formula & symmetry & case & theory & remark & result & expt. \\
\hline
Mg5Al3 & Amm2 & - & PBE & - & lattice parameter along the a axis 5.008 Å; unit cell dimension b 6.087 Å; unit-cell parameter c 10.57 Å; ρ 2.087 g/cc; mean NN distance 3.001 Å; mean bond length at the Al site for 12-fold coordination 3.047 Å & - \\
NbMoS$_4$ & #51 & Sb on the Nb site (Sb$_\text{Nb}$), substituted fraction x = 1/4 & PET-OMat-S (machine-learned potential) & doubtful: it includes the strain energy of another functional's geometry & ΔE$_{sub}$ 5.2 eV & - \\
In$_2$GaP$_2$As (100) surface & #44 & 6.2 Å thick & PBE & - & EA 4.5 eV & - \\
Ga2SeS & - & neutral Ga-on-Se antisite in a sheet, 32-atom cell & HSE06 & - & highest spin magnetic moment among all atomic sites 0.184 μB & - \\
CdZnO$_2$ & #156 & neutral O vacancy defect (Vac$_\text{O}$) (next to 1 Cd and 3 Zn), cell size N$_{atoms}$ = 36 & PBE & - & mean radial displacement of the defect's first coordination shell (positive outward) 0.037 Å; greatest distance moved by any host atom 0.445 Å & - \\
TiMo$_3$N$_4$ & #187 & neutral N vacancy defect (Vac$_\text{N}$) (next to 6 Mo), +1.5% biaxial strain in the (0001) plane, 32-atom supercell & PBE & - & average DOS within approximately ±0.4 eV of the Fermi level 0.507 states/eV per atom & - \\
Cs$_4$F$_2$ICl & #83 & Te on the Cl site (Te$_\text{Cl}$), substituted fraction x = 1/4 & PBE+D3(BJ) & - & calculated largest energy gap near the Fermi level 2.762 eV; calculated energy separation between the highest filled and lowest empty states 0.429 eV & - \\
SnSi$_4$Ge$_{11}$ & #6 & - & PBEsol & - & enthalpy of formation 0.0 eV atom⁻¹ & - \\
TiVO$_4$ (100) surface & #31 & 5.6 Å thick & PET-OMat-S (machine-learned potential) & - & E$_{surf}$ 0.3 J/m^2 & - \\
InGaS$_3$ (11-20) surface & #161 & 6.4 Å thick & PBEsol & - & E$_{surf}$ 0.4 J/m^2 & - \\
Sr$_2$NI (strontium nitride iodide) & #166 & - & CHGNet 0.3.0 (machine-learned potential) & - & atomic volume 28 Å^3/atom & volume = 26.83 Å³/atom (diffraction) \\
Cs$_3$Sn$_2$PbI$_9$ & #164 & - & BLYP+D3 & - & hole eff. mass (directional harmonic avg.) 0.079 mₑ & - \\
Li$_2$MnO$_2$ (0001) surface & #164 & 15.7 Å thick & SevenNet-l3i5 (machine-learned potential) & - & E$_{surf}$ 0.5 J/m^2 & - \\
InGaAlN$_3$ (001) surface & #4 & 9.8 Å thick & PBEsol+D3(BJ) & doubtful: it includes the strain energy of another functional's geometry & E$_{surf}$ 2.5 J/m^2 & - \\
SnSSe & #156 & ultrathin sheet, 1 layer thick & PET-OMat-S+D3(BJ) (machine-learned potential) & - & cleavage energy 0.3 J/m^2 & - \\
Fe$_2$As (diiron arsenide) & #129 & (001) surface plane, 17.3 Å thick & PBEsol & - & work function 4.0 eV & - \\
Zr$_2$N$_2$ClBr & #160 & - & LDA & - & single-crystal elastic constant C13 19.42 GPa; single-crystal elastic constant C33 51.07 GPa; single-crystal elastic constant C44 10.90 GPa; Poisson's ratio (Hill) 0.302 & - \\
VW$_2$N$_3$ & #38 & neutral W vacancy defect (Va$_\text{W}$) (site 1 of 2), cell size N$_{atoms}$ = 30 & PBE & - & average DOS within approximately ±0.4 eV of the Fermi level 0.338 states/eV per atom & - \\
PdNi$_2$ (11-20) surface & #164 & 5.2 Å thick & PBEsol & - & average DOS within approximately ±0.2 eV of the Fermi level 1.875 states/eV per atom; spin polarization near E$_F$ -83.49 %; highest spin magnetic moment among all atomic sites 0.892 μB & - \\
SrCaMg$_4$ & #186 & - & PBE & doubtful & average DOS within approximately ±0.4 eV of the Fermi level 0.752 states/eV per atom & - \\
3R-MoS2 & R3m & sheet, 3 layers & HSE06@PBE & - & calculated band gap 1.5 eV & - \\
CoNiB$_2$ (100) surface & #31 & 4.5 Å thick & PBEsol & - & work function 5.3 eV & - \\
BaB$_6$ (barium hexaboride) & #221 & Cs on the Ba site (Cs$_\text{Ba}$), substituted fraction x = 1/4 & MACE-MPA-0 (machine-learned potential) & - & ΔE$_{sub}$ 3.6 eV & - \\
LiF & Fm-3m & neutral Li vacancy, 54-atom cell, Li-rich & PBE & - & formation energy 6.6 eV & - \\